Simulation summary

According to SevenNet-l3i5 (machine-learned potential), ZrPb₂GeO₆ in Amm2, orthorhombic has a volume per atom of 14.5 Å^3/atom.

According to GGA-PBEsol, NiPtSi₂ in Pmc2₁, orthorhombic has a volume per atom of 13.4 Å^3/atom.

At the GGA-PBE level, ZrCu in R3̄m, rhombohedral shows a volume per atom of 18.5 Å^3/atom.

At the GGA-PBEsol level, PbSi₂C₃ in P3m1, trigonal (at 1.5 GPa) shows a volume per atom of 12.6 Å^3/atom.

According to EAM (force field), B2 NiAl in Pm-3m (-1% uniaxial strain along [111]) has a volume per atom of 11.3 Å^3/atom. As measured, unstrained NiAl (Pm-3m) has a volume of 11.96 Å³/atom (diffraction).

According to MACE-MPA-0 (machine-learned potential), Ni3Cu3Sn2 in R-3m (at 4 GPa) has a volume per atom of 13.2 Å^3/atom.

According to PET-OMat-S (machine-learned potential), CdCoSeTe in Cm has a volume per atom of 28.0 Å^3/atom.

At the PBE+D3(BJ) level, O3-nickel dioxide (-1.2% biaxial strain in the (0001) plane) shows a volume per atom of 10.7 Å^3/atom.